formula & symmetry & system & method & remark & result & experimental value \\
\hline
2H-ScCuO$_2$ & - & Re on the Sc site (Re$_\text{Sc}$), with 12.5% rhenium & DD-r2SCANH & - & net spin magnetic moment per cell 2 μB; max. atomic spin moment m$_s$ 1.809 μB & - \\
Cd$_3$Hg$_2$SeTe$_4$ & R3m & - & HSE & - & computed maximum gap around the Fermi energy 0.461 eV; computed HOMO-LUMO gap 0.461 eV & - \\
MgCu$_4$Bi & F-43m & - & GGA-PBEsol & - & B$_0$ 106 GPa & - \\
Mg$_2$Cd$_2$ZnS$_5$ (100) & Imm2 & 6.0 Å thick film & HSE12s+SOC & - & E$_{vac}$ − E$_{VBM}$ 6.64 eV & - \\
PdTe & R-3m & As on the Te site (As$_\text{Te}$), 1/14 substitution & SOGGA & - & electronic DOS in a window of about ±0.4 eV centered on the Fermi energy 0.502 states/eV per atom & - \\
FrMnSb & P4/nmm & Ge on the Sb site (Ge$_\text{Sb}$), 1/8 substitution & GGA-PBEsol & - & substitutional energy 0.96 eV & - \\
Mn$_4$InCo$_7$Si$_4$ & Immm & two dopants in close proximity & PBEsol+DMFT & - & max. long-lived d moment (PM state) 3.355 μB; max. d-shell μ$_{inst}$ 3.539 μB & - \\
alpha-SrSiO$_3$ & - & Co on the Si site (Co$_\text{Si}$) (site 2 of 2), 1/6 substitution & PBEsol+U & - & net spin magnetic moment per cell 5 μB; max. atomic spin moment m$_s$ 3.130 μB & - \\
HfPtGe & P31m & neutral H interstitial, 27-atom cell & MN15-L & - & electronic DOS in a window of about ±0.4 eV centered on the Fermi energy 0.312 states/eV per atom & - \\
Sb2Se2Te & R3m & Ga substituting for Sb (next to 6 Se), 1 in 14 & rVV10 & - & substitutional energy -0.03 eV & - \\
Ti$_4$InC$_2$P (11-20) & P-6m2 & 7.8 Å thick film & TASK & - & work function φ 3.25 eV & - \\
TlAsS$_2$ & P-1 & 2D form, 1L & HSE12 & - & electron affinity 3.24 eV & - \\
Sc$_5$MnCu$_4$ & P4/mmm & - & r²SCAN & doubtful & formation energy per atom -0.23 eV/atom & - \\
InAl$_3$AsP$_3$ & Pmm2 & - & r²SCAN & - & isotropic aggregate V$_S$ 3.662 km/s; Debye temperature from elastic constants 431.1 K & - \\
Mn2CoGe & P4/mmm & - & GGA-PBEsol & - & unit cell dimension a 3.576 Å; c 3.615 Å & - \\
A15 Mo3Sn & Pm-3n & Ir substituting for Sn, 1 in 8 & PET-OMat-S (machine-learned potential) & - & substitutional energy -1.20 eV & - \\
Ga3AlBAs5 & Cm & (010) surface, 3.9 Å film & WC & - & electron affinity 3.80 eV & - \\
Ga$_3$Al$_2$B$_3$P$_8$ & P222 & - & MACE-MPA-0 (machine-learned potential) & - & B$_0$ 85 GPa & - \\
Ca$_2$PtZn$_3$Ga$_4$ & P-4m2 & Sr on the Ca site (Sr$_\text{Ca}$), 1/8 substitution & r²SCAN & doubtful & electronic DOS in a window of about ±0.4 eV centered on the Fermi energy 0.364 states/eV per atom & - \\
ZrTa4C5 & I4/mmm & W substituting for Ta (site 2 of 2), 1 in 20 & r²SCAN & - & electronic DOS in a window of about ±0.4 eV centered on the Fermi energy 0.286 states/eV per atom & - \\
CrPO5 & Cc & neutral P-on-Cr antisite, 28-atom cell, from the pure elements & WC & doubtful: it includes the strain energy of another functional's geometry & defect formation enthalpy ΔH$_f$ 1.48 eV & - \\
HfTiMo$_2$N$_4$ & C2/m & - & HISS & - & computed bandgap 0.00 eV & - \\
MgV$_2$P$_2$O$_{10}$ & C2/m & neutral O vacancy (Vac$_\text{O}$) (site 1 of 4), 30-atom simulation cell & r2SCAN0 & doubtful & computed maximum gap around the Fermi energy 2.801 eV & - \\
Mg$_5$Cu$_4$Zn & P4/mmm & - & HSE & doubtful: it includes the strain energy of another functional's geometry & formation energy per atom -0.10 eV/atom & - \\
La$_2$Ru$_2$SnSi & P4mm & - & HSE & - & electronic DOS in a window of about ±0.4 eV centered on the Fermi energy 0.583 states/eV per atom & - \\
Rh$_2$Pt & I4/mmm & - & MACE-MPA-0 (machine-learned potential) & - & B$_0$ 272 GPa & Rh0.66Pt0.33 (fcc solid solution, Fm-3m): bulk modulus 259 GPa (300 K, synchrotron XRD in diamond anvil cell) \\
C54 TiSi2 & Fddd & Rh substituting for Ti, 12.5% Rh & GGA-PBEsol & - & electronic DOS in a window of about ±0.4 eV centered on the Fermi energy 0.392 states/eV per atom & - \\
Ba$_2$BiTaO$_6$ & R-3 & neutral native O interstitial (O$_\text{i}$), 40-atom simulation cell & optB88-vdW & - & computed maximum gap around the Fermi energy 2.774 eV; computed HOMO-LUMO gap 2.774 eV & Ba2BiTaO6 (R-3): band gap 3.2 eV (film, 40 nm, optical absorption) \\
Sc3AlN2 & P63/mmc & neutral Al vacancy, 48-atom cell, from the pure elements & OFR2 & doubtful: it includes the strain energy of another functional's geometry & defect formation enthalpy ΔH$_f$ 2.15 eV & - \\
La$_2$CrNiO$_6$ & R-3 & - & GGA-PBEsol & - & V/N 11.3 Å³ per atom & - \\
IrCu & C2/m & - & HSE & doubtful: it includes the strain energy of another functional's geometry & formation energy per atom 0.20 eV/atom & - \\
La$_2$RuRh$_3$Si$_2$P$_2$ & C2 & - & GGA-PBEsol & - & V/N 16.7 Å³ per atom & - \\